Q: What does rev-vdW-DF2 give for I3 O1 P1 (Pmn2₁) (uniaxial strain ε = +1.5% along [001])?
A: The strain-induced change in total energy is 0.109 meV per atom and the uniaxial stress σ (positive in tension) is 0.109 GPa.

Task: estimate the r2SCAN result for Hf8 Si1 (I4/mmm).
Answer: V/N 20.9 Å³/atom

Task: estimate the r2SCAN result for Al1 In1 Ni2 (Pmma).
Answer: mean density of states in a window of roughly ±0.4 eV centred on EF 0.436 states/eV per atom

Q: What does WC give for K1 Na1 O4 P1 Tl1 (I-4)?
A: The theoretical smallest valence-to-conduction band gap at the same k-point is 3.631 eV.

Q: What does PBEsol give for Al1 Ge1 Pt2 Sr1 (P4/nmm)?
A: The B0 is 108 GPa.

Q: What does MACE-MPA-0 (machine-learned potential) give for Co2 Cu2 Ti3 (I4/mmm)?
A: The V/N is 13.7 Å³/atom.

Q: What does r2SCAN give for Cu2 Se4 Ti1 Zn1 (I-42m)?
A: The theoretical smallest valence-to-conduction band gap at the same k-point is 0.765 eV.

Q: What does r2SCAN give for Mo9 Ti1 Zr2 (Immm)?
A: The mean density of states in a window of roughly ±0.4 eV centred on EF is 0.656 states/eV per atom.

Q: What does MACE-MPA-0 (machine-learned potential) give for SrCaO4 (C2)?
A: The V/N is 14.3 Å³/atom.

Q: What does HSE06+D3 give for C₇H₃F₂N (P2₁/m)?
A: The V/N is 11.7 Å³/atom.
Experimentally, it has a volume of 11.80 Å³/atom (172 K, diffraction).

Q: What does rVV10 give for C6H4Br2O2S (Pc)?
A: The theoretical smallest valence-to-conduction band gap at the same k-point is 2.731 eV.

Task: estimate the LAK result for Al2 As4 B1 In1 (Cm).
Answer: electron effective mass m* 0.21 m0

Task: estimate the HSE06 result for O3 W1 (P-42₁m) ((110) in-plane biaxial strain of +1%).
Answer: V/N 14.1 Å³/atom
In the lab, unstrained O3 W1 (P21/c) shows a volume of 13.22 Å³/atom (diffraction).

Task: estimate the PBEsol result for Ba1 O6 Pt2 Sr1 (P3m1).
Answer: theoretical energy band gap 1.84 eV

Q: What does LDA give for a two-dimensional structure of Se2 Ti1?
A: The work function φ is 5.50 eV.

Q: What does PBEsol give for La1 Mn1 Ru1 Si2 (F222)?
A: The V/N is 17.0 Å³/atom.

Q: What does HSE06 give for Cu1 Mg4 Pd3 (Cmmm) (remark: doubtful: it includes the strain energy of another functional's geometry)?
A: The relative energy E_rel (reference: I4/mmm ordering) is 0.145 meV per atom.

Q: What does PET-MAD-S 1.6 (machine-learned potential) give for As1 Cu3 S4 (I-42m)?
A: The V/N is 18.2 Å³/atom.
In the lab, As1 Cu3 S4 (Pmn21) shows a volume of 18.27 Å³/atom (diffraction).

Task: estimate the PBEsol+SOC result for Al4 Co1 U1 (P-62m) (remark: doubtful).
Answer: theoretical energy band gap 0.00 eV

Task: estimate the r²SCAN-L result for Ni4 Pt1 Zn1 (Cmmm) (spin-paired calculation).
Answer: mean density of states in a window of roughly ±0.2 eV centred on EF 1.599 states/eV per atom

Task: estimate the EAM (force field) result for Ag5Cu3 (Amm2) (+1.6% uniaxial strain along [010], other dimensions held).
Answer: strain-induced change in total energy 1.774 meV per atom and uniaxial stress σ (positive in tension) 2.238 GPa

Q: What does HSE12s give for Ni3Ag2Cu2 (C2/m) (remark: doubtful: the cell isn't fully relaxed)?
A: The total magnetic moment per atom is 0.42 Bohr magnetons per atom.

Q: What does r2SCAN give for Cr1 Mo1 N4 V2 (P-3m1) ((0001) in-plane biaxial strain of +2%)?
A: The mean density of states in a window of roughly ±0.2 eV centred on EF is 0.377 states/eV per atom, the strain-induced change in total energy is 15.48 meV per atom and the average in-plane stress (σxx + σyy)/2 (tensile > 0) is 13.83 GPa.

Q: What does PBEsol give for Al1 Ga4 P5 (I-4m2) (P = 4.5 GPa)?
A: The theoretical energy band gap is 1.35 eV.

Task: estimate the SevenNet-0 (machine-learned potential) result for CaPAsO6 (P312).
Answer: V/N 11.1 Å³/atom

Q: What does r2SCAN give for Pd4 V1 W1 (P4/mmm)?
A: The mass density is 12.44 g cm⁻³, the average nearest-neighbor distance is 2.698 Å, the length of lattice vector a is 2.744 Å, the c is 11.71 Å and the average of the 12 shortest interatomic distances from the V site is 2.682 Å.

Task: estimate the PET-OMAD-S (machine-learned potential) result for Se1 Te1 (Fm-3m).
Answer: heat of formation 0.01 eV per atom

Task: estimate the optPBE-vdW result for Au2 Bi1 Sn1 (Cm) (remark: doubtful).
Answer: mean density of states in a window of roughly ±0.4 eV centred on EF 0.392 states/eV per atom

Task: estimate the BEEF-vdW result for As8 Au1 Pt3 (R-3) (remark: doubtful: it includes the strain energy of another functional's geometry).
Answer: heat of formation -0.28 eV per atom

Q: What does r2SCAN give for Co1 Ni4 Pt1 W6 (Amm2)?
A: The V/N is 13.4 Å³/atom.

Q: What does MACE-MPA-0 (machine-learned potential) give for Ge1 Hf2 (I4/mcm) (uniaxial strain ε = +1.5% along [001])?
A: The V/N is 19.5 Å³/atom.

Task: estimate the r2SCAN result for F6 Mn1 Ti1 (R-3).
Answer: heat of formation -3.44 eV per atom